First-principles data

Experimentally, Cu3KS2 (C2/m) has a band gap of 1.46 eV (powder, UV-vis absorption).
Q: What does G₀W₀@PBE give for monoclinic Cu₃KS₂ (C2/m) (based on the r2SCAN crystal structure)?
A: The calculated band-gap energy is 1.37 eV.

Task: estimate the r2SCAN with spin–orbit coupling result for holes in Ag2Hf(PO4)2 (P-3) (remark: The holes are so heavy that they may hop rather than move in bands, which the calculation assumes).
Answer: peak τ-scaled power factor σS²/τ at room temperature 13 ×10¹⁰ W/(m K² s), peak τ-scaled power factor σS²/τ at 600 K 11 ×10¹⁰ W/(m K² s) and peak τ-scaled power factor σS²/τ at 900 K 8.6 ×10¹⁰ W/(m K² s)

Task: estimate the HSE06 with spin–orbit coupling result for electron carriers in tetragonal AsBiOSr₄ (I4mm).
Answer: thermopower S with 1e+18 carriers/cm³ at 900 K -520 μV K⁻¹, thermopower S with 1e+19 carriers/cm³ at 900 K -327 μV K⁻¹ and thermopower S with 1e+20 carriers/cm³ at 900 K -164 μV K⁻¹

Task: estimate the r2SCAN+rVV10 result for Tl2CuAuSe4 (I-4).
Answer: electric field gradient (EFG) V_zz at gold nuclei -2.38 ×10²¹ V/m² and EFG asymmetry parameter η at the Au site 0.00

Task: estimate the r²SCAN result for tetragonal Ca₂Cu₃Ga₄Ir (P4̄m2).
Answer: magnitude of e²qQ/h at the Ir site 98.0 MHz and highest NQR transition frequency for Ir 49.0 MHz

Task: estimate the r²SCAN result for orthorhombic CeH₈Pu₂ (Immm).
Answer: n(Pu 5f) per atom summed over filled states 5.5, Pu 5f-band center vs. E_F (occupied states) -1.23 eV, n(H 1s) per atom summed over filled states 1.0 and H 1s-band center vs. E_F (occupied states) -4.76 eV

Task: estimate the r²SCAN result for tetragonal Au₄BaIn₄ (P4₂/nmc).
Answer: electric field gradient (EFG) V_zz at gold nuclei -11.9 ×10²¹ V/m² and EFG asymmetry parameter η at the Au site 0.25

Q: What does r²SCAN give for the 193Ir Mössbauer spectrum of RhIrPt (I4mm)?
A: The iridium quadrupole splitting Δ is 0.11 mm/s, the electric field gradient (EFG) V_zz at iridium nuclei is 0.69 ×10²¹ V/m² and the EFG asymmetry parameter η at the Ir site is 0.00.

Q: What does r²SCAN give for Sr2IrAu3Ga4 (P-4m2)?
A: The electric field gradient (EFG) V_zz at iridium nuclei is -4.36 ×10²¹ V/m² and the EFG asymmetry parameter η at the Ir site is 0.00.

Task: estimate the r2SCAN with HSE06 band edges result for W on Nb's site in Sr4Nb2O9 (P63/m) (in the growth that favours it most).
Answer: energy of formation for net charge +1 with the electron chemical potential at the VBM -3.22 eV, energy of formation for net charge 0 with the electron chemical potential at the VBM 0.89 eV and energy of formation for net charge -1 with the electron chemical potential at the VBM 5.35 eV

Task: estimate the PBE result for α-GeTe.
Answer: elastic stiffness c33 34.8 GPa, elastic stiffness c44 25.2 GPa and elastic stiffness c66 34.8 GPa

Q: What does r2SCAN+rVV10 give for Y₃Al₅O₁₂(110) covered by PrMg₂(110)?
A: The interface dipole barrier is 0.67 eV.

Q: What does r2SCAN with spin–orbit coupling give for anti-K2NiF4-type Ba₄Bi₂O (remark: The undoped crystal's own electrons and holes change the coefficient by 10 μV/K or more up to 10¹⁸ per cm³ at 600 K and up to 10¹⁹ at 900 K, and the second set's often at heavier doping and lower temperature too. Those values hang on the gap, and on giving electrons and holes the same relaxation time. r2SCAN usually makes a gap too narrow. HSE06 gives these bands a gap of 0.48 eV)?
A: The Seebeck coefficient S of the undoped material at 900 K is 5 μV K⁻¹.

Task: estimate the HSE06 with spin–orbit coupling result for hole transport in monoclinic La₂O₁₁Ti₄ (C2/c).
Answer: peak τ-scaled power factor σS²/τ at room temperature 13 ×10¹⁰ W/(m K² s), peak τ-scaled power factor σS²/τ at 600 K 16 ×10¹⁰ W/(m K² s) and peak τ-scaled power factor σS²/τ at 900 K 17 ×10¹⁰ W/(m K² s)

Task: estimate the r²SCAN result for hexagonal B₃Co₇Tb₂ (P6/mmm).
Answer: N(E_F) 0.39 per eV per atom and γ_band 10.9 mJ/(mol K²)

Task: estimate the r²SCAN result for 193Ir Mössbauer spectroscopy of orthorhombic In₃IrNb₁₂ (Pmmm).
Answer: iridium quadrupole splitting Δ 0.41 mm/s, electric field gradient (EFG) V_zz at iridium nuclei 2.68 ×10²¹ V/m² and EFG asymmetry parameter η at the Ir site 0.08

Task: estimate the r²SCAN result for the a-Ti₀.₇Hf₀.₃O₂/GaN heterojunction (remark: a learned potential made the glass).
Answer: density ρ of the insulating film 4.977 g/cm³ and electronic contribution to the insulator's dielectric constant 4.516

Q: What does r²SCAN give for tetragonal Ni₃Pd (I4/mmm)?
A: The universal anisotropy index A^U is 0.58.

Q: What does r2SCAN with spin–orbit coupling give for orthorhombic Mn₂Si (Immm)?
A: The orbital magnetic moment of manganese with spins along [1 0.01 0.55] is 0.016 Bohr magnetons and the Mn orbital moment for magnetization along [0 1 0] is 0.010 Bohr magnetons.

Task: estimate the r²SCAN result for tetragonal Bi₂Hf₄Ir (I4/mcm).
Answer: magnitude of e²qQ/h at the Ir site 30.4 MHz, highest NQR transition frequency for Ir 15.2 MHz and EFG asymmetry parameter η at the Bi site 0.21

Task: estimate the r²SCAN result for monoclinic IrPd₆Ta₂ (C2/m).
Answer: EFG asymmetry parameter η at the Ta site 0.04, highest NQR transition frequency for Ta 43.7 MHz, electric field gradient (EFG) V_zz at iridium nuclei -17.0 ×10²¹ V/m² and EFG asymmetry parameter η at the Ir site 0.37

Task: estimate the r2SCAN shifted to the HSE06 gap result for BaRuV2O8 (C2/m).
Answer: long-wavelength index of refraction 2.35, high-frequency dielectric constant 5.58, n at 589 nm 2.15, long-wavelength Δn 0.540, birefringence value (Δn) at λ = 589 nm 0.499 and absorption threshold for vertical transitions at α = 1 μm⁻¹ 1.69 eV

Task: estimate the r2SCAN with HSE06 band edges result for W vacancy in Tb3WO6(BO3) (P63) (remark: further charges may be stable).
Answer: zero-phonon transition energy for electron capture by the q = -1 defect 2.74 eV, relaxation energy E_rel (electron capture, initial charge -1) 0.91 eV, average phonon energy ⟨ħω⟩ for electron trapping at a defect of charge -1 70 meV, HR factor S, lower limit (e⁻ capture, charge state -1) 13.0, classical ΔE_b for nonradiative electron capture at charge -1 0.92 eV and PL peak position for radiative electron capture by the -1 charge state 1.83 eV

Task: estimate the r²SCAN result for orthorhombic CuIr₂Sr₂ (Immm).
Answer: electric field gradient (EFG) V_zz at iridium nuclei 8.59 ×10²¹ V/m² and EFG asymmetry parameter η at the Ir site 0.20

Q: What does r2SCAN+U with HSE06's shift give for (TiO₂)₀.₄₉₆(Bi₂O₃)₀.₂₃₃(Ta₂O₅)₀.₁₈(La₂O₃)₀.₀₉ glass (remark: a learned potential made the glass)?
A: The calculated Tauc optical gap is 3.880 eV and the refractive index n at λ = 633 nm is 2.334.

Q: What does r²SCAN give for Bi2PtIrO8 (P2/m)?
A: The magnitude of e²qQ/h at the Ir site is 248 MHz and the highest NQR transition frequency for Ir is 125 MHz.

Q: What does r2SCAN+rVV10 give for orthorhombic CdGdRbTe₃ (Cmcm)?
A: The mean Gd spin moment together with the spin it induces in its surroundings is 7 Bohr magnetons.

Q: What does r2SCAN with spin–orbit coupling give for tetragonal As₂MnNi₇Sb₂ (I4/mmm)?
A: The m_L(Mn) with spins along the c direction is 0.017 Bohr magnetons and the orbital moment per Mn atom (M ∥ a) is 0.015 Bohr magnetons.

Q: What does HSE06 give for monoclinic ErN₄NpSr₂ (P2/m) (remark: 4f levels left out)?
A: The calculated band-gap energy is 1.56 eV.

Q: What does r2SCAN+rVV10 give for monoclinic GeK₂NpTe₄ (P2/m)?
A: The ΔE_hull is 71 meV per atom.

Q: What does r²SCAN give for rhombohedral CaHg₂O₆Te (R3̄)?
A: The magnitude of e²qQ/h at the Hg site is 396 MHz, the highest NQR transition frequency for Hg is 198 MHz and the electric field gradient (EFG) V_zz at tellurium nuclei is -0.067 ×10²¹ V/m².

Task: estimate the r2SCAN+rVV10 result for Mo₅Si₃(101) (W5Si3 structure) covered by Cu(111).
Answer: contact angle 25 deg